Simulation summary

Task: estimate the DFT-r2SCAN result for SrCaCoAlO5 (P2_12_12_1).
Answer: cell volume per atom 12.5 Å³ per atom

Task: estimate the r2SCAN+U+rVV10 result for LiNi4CrO6 (C2/m).
Answer: cell volume per atom 8.9 Å³ per atom

Q: What does DFT-r2SCAN give for Nb2Re (I4/mmm)?
A: The cell volume per atom is 16.8 Å³ per atom.

Q: What does DFT-HSE06 give for CuZnScO3 (R3m)?
A: The cell volume per atom is 12.5 Å³ per atom.

Q: What does DFT-r2SCAN give for Al5O6(AsO4) (Pmn2_1)?
A: The cell volume per atom is 11.6 Å³ per atom.

Task: estimate the r2SCAN+rVV10 result for CdGe3Se4 (R-3m).
Answer: cell volume per atom 24.8 Å³ per atom

Q: What does DFT-r2SCAN give for fluorite-type MnF2?
A: The cell volume per atom is 11.4 Å³ per atom.
When MnF2 (P42/mnm) is measured, the volume is 13.11 Å³/atom (diffraction).

Q: What does r2SCAN+rVV10 give for TaAg3Po4 (P-43m)?
A: The cell volume per atom is 33.7 Å³ per atom.

Task: estimate the DFT-HSE06 result for ordered In0.5Ga0.5Sb (Pna2_1).
Answer: cell volume per atom 31.8 Å³ per atom

Task: estimate the DFT-r2SCAN result for Ta48Ge15S (P1).
Answer: cell volume per atom 17.2 Å³ per atom

Task: estimate the DFT-HSE06 result for Mn3V2O8 (P4_332).
Answer: cell volume per atom 11.9 Å³ per atom
Experimentally, Mn3V2O8 (Cmce) has a volume of 11.96 Å³/atom (153 K, diffraction).

Task: estimate the DFT-PBEsol result for Sr2Pt2Al (Immm).
Answer: cell volume per atom 23.2 Å³ per atom